Computed values

Mg₂Ir₂Al in Immm was studied in r2SCAN, where its lattice constant a equals 3.857 Å, its lattice constant b equals 5.589 Å, its lattice constant c equals 7.777 Å, its density equals 9.112 g/cm³, its mean distance to the nearest neighbour equals 2.577 Å and its shortest distance between two atoms equals 2.450 Å.
Within HSEsol, Bi₆Se₂S₄Te₃ in Cm is found to have a calculated band gap of 1.04 eV.
Within HSE06, distorted perovskite SrHfS₃ is found to have an energy of formation of -2.00 eV per atom.
Within LDA, Sc4CSeS2 in I4/mmm is found to have a volume of 16.2 Å³ per atom.
Cs substituting for Ba (CsBa) in Ba₃Cr₂S₆ in R3̄c (1-in-12 replacement) was studied in HSE06 (remark: not the ground state), where its calculated widest gap near the Fermi level equals 1.352 eV, its calculated gap between filled and empty levels equals 0.337 eV, its net spin moment of the cell equals 23 μB and its largest spin moment on one atom equals 3.066 μB.
A (101) slab of HfTa₄Si₃ in I4/mcm (film thickness 11.3 Å) was studied in PBEsol, where its surface energy equals 2.22 J/m².
V₂Pd₅Au in I4/mmm was studied in PBEsol (remark: not the ground state), where its net moment equals 0.42 μB per atom.
cubic SrTiO₃ in Pm3̄m was studied in HSE06, where its longitudinal speed of sound in a polycrystal equals 8.352 km/s, its transverse speed of sound in a polycrystal equals 4.921 km/s and its elastic Debye temperature equals 712.3 K. Measurements on it find a longitudinal speed of sound of 8.029 km/s (perovskite, cubic, 298 K, Hill average of single-crystal constants, ultrasonic pulse), a transverse speed of sound of 4.77 km/s (perovskite, isotropic aggregate) and a Debye temperature of 515 K (from heat capacity below 9 K, on a single crystal).
Within r²SCAN+D3(BJ), a neutral Ti-on-Mo antisite (TiMo) (site 3 of 3) in TiMo₃S₆Se₂ in Pm (24-atom supercell) is found to have a density of states within about 0.4 eV of the Fermi level of 0.518 states/eV per atom.
Within LDA, a (110) slab of Pt₃Zn₂ in P4/mmm (film thickness 6.0 Å) (remark: doubtful) is found to have a density of states within about 0.2 eV of the Fermi level of 0.581 states/eV per atom.
Within TM, TiAu4 in C2/m is found to have a density of states within about 0.4 eV of the Fermi level of 0.709 states/eV per atom.
A neutral Al-on-Zn antisite (AlZn) in Ir₂ZnAl in P4/mmm (32-atom supercell) was studied in r²SCAN+D3(BJ)-ATM, where its density of states within about 0.4 eV of the Fermi level equals 0.227 states/eV per atom.
Within PBEsol, P substituting for N (PN) in Zr₄BN₂ in P2₁/m (1-in-8 replacement) (remark: doubtful: it relaxed to a cell whose proportions differ from the given one's by over 8%) is found to have a density of states within about 0.4 eV of the Fermi level of 0.449 states/eV per atom.
A (112̄0) slab of ordered Cd₀.₂Zn₀.₈S₀.₄Se₀.₆ in R3m (film thickness 7.9 Å) was studied in mBEEF, where its ionization potential equals 6.34 eV.
Zn3V2O8 in R-3m was studied in r²SCAN+D3(BJ)-ATM, where its mean electronic relative permittivity equals 4.448, its long-wavelength refractive index (mean over directions) equals 2.109 and its birefringence (extraordinary less ordinary index) equals 0.044.
Within optB88-vdW, LaCuSTe in P2₁/c (remark: doubtful: it includes the strain energy of another functional's geometry) is found to have an energy of formation of -1.41 eV per atom.
Within HISS, a neutral Si vacancy (site 2 of 4) in Sn3Si4 in C2/m (42-atom cell) is found to have a density of states within about 0.4 eV of the Fermi level of 0.099 states/eV per atom.
Within LDA, a neutral Sc-site vacancy (VSc) (site 1 of 4) in Sc₄In₂AlN₇ in Cm (42-atom supercell) (remark: doubtful) is found to have a net spin moment of the cell of 0.992 μB.
A neutral S-site vacancy (VS) in Na₂SO₃ in P3̄ (36-atom supercell) was studied in mBEEF, where its calculated widest gap near the Fermi level equals 3.105 eV and its calculated gap between filled and empty levels equals 0.000 eV.
Se substituting for Cl (SeCl) in elpasolite Cs₂NaBiCl₆ (1-in-18 replacement) was studied in r²SCAN+D4, where its net spin moment of the cell equals 1 μB and its largest spin moment on one atom equals 0.692 μB.
Within LDA, a neutral Y-on-Mg antisite (4-fold site) in Mg4YCu2 in R-3m (28-atom cell) is found to have a density of states within about 0.4 eV of the Fermi level of 0.477 states/eV per atom.
Within PBEsol, a (112̄0) slab of Sn₂Ge₃C in P3m1 (film thickness 7.9 Å) is found to have a density of states within about 0.2 eV of the Fermi level of 0.237 states/eV per atom.
Within PBEsol, the (001) surface of cotunnite-type MnF2 in Pnma (6.9 Å film) (remark: not the ground state; doubtful: the cells may differ in a second way, such as a distortion that only some of them made, so their differences needn't come from the stated change) is found to have a calculated band gap of 1.78 eV. Measurements on bulk MnF2 (rutile, P42/mnm) find a band gap of 9.0 eV.
A neutral Au interstitial in Au5Ag4Zn4 in P-1 (26-atom cell, from the pure elements) was studied in r2SCAN (remark: doubtful: the cell, or its vacuum, may be too small for this result), where its defect formation energy equals 0.97 eV.